DFT results

Q: What does HSE give for Sn substituting for Sb in CrSbSe3 (space group Pnma) (1 in 8)?
A: The calculated width of the largest electronic gap close to EF is 0.945 eV, the calculated HOMO-LUMO energy gap ΔEHL is 0.088 eV, the cell spin magnetic moment is 23 μ_B and the largest on-site spin moment is 3.156 μ_B.
As measured, undoped CrSbSe3 (Pnma) has a band gap of 0.7 eV (polycrystal, resistivity against temperature).

Q: What does r²SCAN give for lithium on the magnesium site (12-fold site) in Mg₂Rh (space group P-62m) (1 of 18 replaced)?
A: The substitution energy is 0.41 eV.

Task: estimate the r²SCAN result for a neutral platinum vacancy in CaLa₂Pt₂ (space group P4/mbm) (30-atom simulation cell).
Answer: mean density of states in a window of roughly ±0.4 eV centred on EF 0.833 states/eV per atom

Q: What does rev-vdW-DF2 give for a freestanding sheet of MgPSe₃?
A: The ionisation energy is 6.10 eV.

Q: What does HSE give for sulfur on the oxygen site (next to 2 Sn) in Ba₃O₉ScSn₂ (space group P-3m1) (1 of 18 replaced)?
A: The mean density of states in a window of roughly ±0.4 eV centred on EF is 0.436 states/eV per atom.

Q: What does SG4 give for a (110)-oriented C₅HfZr₄ surface (space group I4/mmm) (4.7 Å slab)?
A: The mean density of states in a window of roughly ±0.2 eV centred on EF is 0.124 states/eV per atom.

Q: What does HSE give for a (11-20)-oriented KPZn surface (space group P-6m2) (12.1 Å slab)?
A: The calculated direct band gap is 1.859 eV.

Q: What does HSE give for a (110)-oriented CuRh₅ surface (space group P4/mmm) (7.6 Å slab)?
A: The vacuum work function is 5.13 eV.

Q: What does r²SCAN give for a neutral yttrium vacancy in AuMg₂Y (space group F-43m) (32-atom simulation cell)?
A: The mean density of states in a window of roughly ±0.4 eV centred on EF is 0.555 states/eV per atom.

Task: estimate the evGW0@PBEsol result for a neutral gallium-on-indium antisite defect (site 2 of 2) in Al₃GaIn₂Sb₆ (space group P1) (36-atom simulation cell).
Answer: calculated width of the largest electronic gap close to EF 0.981 eV and calculated HOMO-LUMO energy gap ΔEHL 0.981 eV

Q: What does HISS give for the (100) surface of Ag8Al (space group I4/mmm) (8.5 Å film) (remark: doubtful: it includes the strain energy of another functional's geometry)?
A: The γ_surf is 0.98 J/m^2.

Task: estimate the PET-MAD-S 1.6 (machine-learned potential) result for GaY₉Zn₂ (space group Cmmm).
Answer: G_VRH 27.47 GPa, Hill-averaged Young's modulus 68.91 GPa, highest Γ-point phonon frequency of the simulation cell 164.1 cm⁻¹, mixing energy relative to Y₃Zn and Y₃Ga in the P4/mmm structure -6.497 meV per atom, Poisson's ratio νH in the Hill approximation 0.254 and longitudinal sound velocity vl (polycrystalline) 4.117 km/s

Q: What does r2SCAN-L give for In₂Se (indium(I) selenide) (space group P6₃/mmc)?
A: The mean density of states in a window of roughly ±0.2 eV centred on EF is 0.309 states/eV per atom.

Task: estimate the BEEF-vdW result for a (100)-oriented Cu₂GaPt₅ surface (space group Pbam) (13.4 Å slab).
Answer: mean density of states in a window of roughly ±0.2 eV centred on EF 0.656 states/eV per atom

Task: estimate the r²SCAN result for a neutral oxygen vacancy (4-fold site) in BaO₆Ti₄ (space group P4/mmm) (33-atom simulation cell).
Answer: average outward relaxation of the first-neighbor shell around the defect 0.005 Å and largest displacement magnitude among host-lattice atoms 0.037 Å

Q: What does GGA-PBEsol give for CaO₆SnTe (space group P312)?
A: The softest optical mode frequency at q = 0 (negative if unstable) is 122.7 cm⁻¹.

Q: What does r²SCAN give for the (100) surface of TiMo2Al2 (space group P4/mbm) (10.1 Å film)?
A: The vacuum work function is 4.22 eV.

Q: What does r²SCAN give for niobium on the zirconium site in AgAuMgZr (space group F-43m) (1 of 8 replaced)?
A: The unit cell dimension a is 6.678 Å, the average distance from the dopant site to its 8 nearest neighbors is 2.839 Å and the per-atom volume change ΔV/V0 is -0.769 %.

Task: estimate the HSE result for the (010) surface of Ga2PSb (space group Cm) (10.2 Å film).
Answer: average nearest-neighbor distance 2.423 Å, slab thickness between the outermost nuclei 8.978 Å and shortest nearest-neighbor distance 2.316 Å

Q: What does PBEsol+DMFT give for B2 RuAl (space group Pm-3m)?
A: The largest long-lived d-shell local moment in the paramagnetic state is 0.113 μ_B and the largest instantaneous d-shell magnetic moment is 1.407 μ_B.

Task: estimate the r2SCAN0 result for a neutral sulfur vacancy (next to 1 Cd, 1 Mg and 2 Zn) in CdMg₂S₆Zn₃ (space group Cm) (48-atom simulation cell).
Answer: calculated width of the largest electronic gap close to EF 4.070 eV and calculated HOMO-LUMO energy gap ΔEHL 4.070 eV

Q: What does GGA-PBEsol give for CaMg₈Rh₄ (space group I4/mmm)?
A: The C44 is 24.79 GPa and the Poisson's ratio νH in the Hill approximation is 0.306.

Q: What does r²SCAN give for a (11-20)-oriented MnPdS₂ surface (space group R-3m) (7.8 Å slab)?
A: The mean density of states in a window of roughly ±0.2 eV centred on EF is 0.445 states/eV per atom, the spin polarization ratio near the Fermi energy is 19.59 % and the largest on-site spin moment is 3.899 μ_B.

Q: What does r²SCAN give for a neutral nitrogen vacancy (next to 2 Ti and 4 Zr) in Hf₃N₈Ti₂Zr₃ (space group Cm) (48-atom host supercell, chemical potentials taken from the elemental phases)?
A: The defect formation enthalpy ΔHf is 3.37 eV.